DFT results

With DFT-PBEsol, we obtain for niobium(V) oxide (Pbam, No. 55) a volume of 17 Å³/atom. Experimentally, Nb2O5 (C2/c) has a volume of 11.91 Å³/atom (diffraction).
Calculations on Hf2Ti3SiCN3 (Imm2) (at 6 GPa) with DFT-PBE yield a volume of 12 Å³/atom.
Calculations on MoTi3N2 (Imm2, No. 44) with DFT-PBE yield a volume of 13 Å³/atom.
Calculations on Co3Ta3Ge2Si (P-6, No. 174) with SevenNet-l3i5 (machine-learned potential) yield a volume of 14 Å³/atom.